First-principles data

DFT (PBEsol) run on Ga5HfY2 [I4mm, #107] finished: density = 7.587 g/cm³, mean distance to the nearest neighbour = 2.735 Å, lattice constant a = 6.448 Å, lattice constant c = 7.422 Å, mean distance from the Y site to its 14 nearest neighbours = 3.165 Å
DFT (r2SCAN) run on SrThI6 [R-3] finished: density = 4.704 g/cm³, mean distance to the nearest neighbour = 3.108 Å, lattice constant a = 7.809 Å, lattice constant c = 21.68 Å, mean distance from the I site to its 2 nearest neighbours = 3.191 Å
DFT (r2SCAN) run on WZnBa2O6 [Fm-3m, #225] finished: density = 7.672 g/cm³, mean distance to the nearest neighbour = 2.138 Å, lattice constant a = 8.126 Å, mean distance from the Ba site to its 12 nearest neighbours = 2.875 Å [expt.: a = 8.118 Å (powder XRD)]
hybrid DFT (HSE06) run on CdPb4Te5 [Immm, #71] finished: density = 7.875 g/cm³, mean distance to the nearest neighbour = 3.157 Å, lattice constant a = 4.537 Å, lattice constant b = 6.478 Å, lattice constant c = 22.66 Å, mean distance from the Cd site to its 6 nearest neighbours = 3.119 Å
hybrid DFT (HSE06) run on V2LuYO8 [I-4m2, #119] finished: density = 5.246 g/cm³, mean distance to the nearest neighbour = 1.793 Å, lattice constant a = 7.080 Å, lattice constant c = 6.236 Å, mean distance from the Y site to its 8 nearest neighbours = 2.360 Å
DFT (r2SCAN) run on Ni3AuSn2 [P6/mmm] finished: density = 10.16 g/cm³, mean distance to the nearest neighbour = 2.594 Å, lattice constant a = 5.233 Å, lattice constant c = 4.205 Å, mean distance from the Au site to its 6 nearest neighbours = 2.616 Å
r2SCAN+D3(BJ) run on I8BrCl3 [P1] finished: density = 4.108 g/cm³, mean distance to the nearest neighbour = 2.659 Å, lattice constant a = 7.225 Å, lattice constant b = 7.302 Å, lattice constant c = 9.587 Å, mean distance from Br to its nearest neighbour = 2.540 Å
DFT (r2SCAN) run on MgSnS2 [P3m1] finished: density = 3.466 g/cm³, mean distance to the nearest neighbour = 2.525 Å, lattice constant a = 4.010 Å, lattice constant c = 7.124 Å, mean distance from the S site to its first shell of neighbours = 2.567 Å
DFT (r2SCAN) run on Zr6Ni2ON [C2/m] finished: density = 7.169 g/cm³, mean distance to the nearest neighbour = 2.353 Å, lattice constant a = 11.01 Å, lattice constant b = 3.323 Å, lattice constant c = 8.795 Å, β of the conventional cell = 90.11 °
DFT (r2SCAN) run on WTa3O6 [R3, #146] finished: density = 12.14 g/cm³, mean distance to the nearest neighbour = 2.100 Å, lattice constant a = 4.813 Å, lattice constant c = 16.83 Å, mean distance from Ta to its 6 nearest neighbours = 2.124 Å
DFT (r2SCAN) run on In4AuAgSc6 [I4/mmm, #139] finished: density = 6.663 g/cm³, mean distance to the nearest neighbour = 3.014 Å, mean distance from the Ag site to its 8 nearest neighbours = 2.929 Å
DFT (r2SCAN) run on dolomite-type BaB2TiO6 [R-3, #148] finished: density = 4.178 g/cm³, mean distance to the nearest neighbour = 1.570 Å, lattice constant a = 5.039 Å, mean distance from the Ti site to its 6 nearest neighbours = 1.951 Å [expt.: a = 5.026, c = 16.397 Å (single crystal, single-crystal X-ray diffraction)]
DFT (r2SCAN) run on NiZrHf2 [P4/mmm, #123] finished: density = 11.05 g/cm³, mean distance to the nearest neighbour = 2.845 Å, lattice constant a = 3.191 Å, lattice constant c = 7.480 Å, mean distance from the Ni site to its 8 nearest neighbours = 2.751 Å
DFT (PBEsol) run on PdV5 [P4/mmm, #123] finished: density = 7.558 g/cm³, mean distance to the nearest neighbour = 2.541 Å, lattice constant a = 2.975 Å, lattice constant c = 8.964 Å, mean distance from the V site to its 12 nearest neighbours = 2.691 Å
DFT (r2SCAN) run on SnZn5Si [P4/mmm, #123] finished: density = 6.470 g/cm³, mean distance to the nearest neighbour = 2.635 Å, lattice constant a = 4.031 Å, lattice constant c = 7.480 Å, mean distance from the Zn site to its first shell of neighbours = 2.777 Å
DFT (r2SCAN) run on Rb4SeSO6 [P3m1, #156] finished: density = 3.629 g/cm³, mean distance to the nearest neighbour = 2.075 Å, lattice constant a = 6.268 Å, lattice constant c = 7.383 Å, mean distance from Rb to its 6 nearest neighbours = 3.015 Å
DFT (r2SCAN) run on RhPS [P213] finished: density = 6.074 g/cm³, mean distance to the nearest neighbour = 2.214 Å, lattice constant a = 5.661 Å, mean distance from the S site to its 4 nearest neighbours = 2.347 Å [expt.: RhPS (pyrite type): density = 6.14 g/cm³ (298 K, X-ray density)]
DFT (r2SCAN) run on ZnRuLaB2 [I-4m2, #119] finished: density = 7.203 g/cm³, mean distance to the nearest neighbour = 2.340 Å, lattice constant a = 3.657 Å, lattice constant c = 11.27 Å, mean distance from the Zn site to its 4 nearest neighbours = 2.155 Å
DFT (PBEsol) run on IrZn5Ti2 [I4/mmm, #139] finished: density = 8.992 g/cm³, mean distance to the nearest neighbour = 2.653 Å, lattice constant a = 5.306 Å, lattice constant c = 8.066 Å, mean distance from Ir to its 12 nearest neighbours = 2.720 Å, mean distance from Zn to its 12 nearest neighbours = 2.720 Å
DFT (r2SCAN) run on NaO2Cl [Cmcm] finished: density = 2.490 g/cm³, mean distance to the nearest neighbour = 1.773 Å, lattice constant a = 5.672 Å, lattice constant b = 6.448 Å, lattice constant c = 6.596 Å, mean distance from the Na site to its 8 nearest neighbours = 2.822 Å [expt.: NaO2Cl (C2/c): density = 2.468 g/cm³]
hybrid DFT (HSE06) run on Ca2AsH [P-3m1] finished: density = 2.518 g/cm³, mean distance to the nearest neighbour = 2.903 Å, lattice constant a = 4.137 Å, lattice constant c = 6.944 Å, mean distance from the As site to its 6 nearest neighbours = 2.849 Å
DFT (PBEsol) run on InPd2Gd [Fm-3m, #225], +2% (001) biaxial strain finished: density = 10.42 g/cm³, mean distance to the nearest neighbour = 2.929 Å, shortest distance from In to its first shell of neighbours = 2.929 Å, longest distance from In to its first shell of neighbours = 2.929 Å, strain normal to the (001) plane = -2.552 %
DFT (r2SCAN) run on Cs2PbZnF6 [Fm-3m] finished: density = 5.959 g/cm³, mean distance to the nearest neighbour = 2.318 Å, lattice constant a = 8.993 Å, mean distance from the Cs site to its 12 nearest neighbours = 3.185 Å
DFT (r2SCAN) run on LaMgNS [P4/mmm, #123] finished: density = 4.541 g/cm³, mean distance to the nearest neighbour = 2.565 Å, lattice constant a = 3.628 Å, lattice constant c = 5.814 Å, mean distance from the La site to its 6 nearest neighbours = 2.679 Å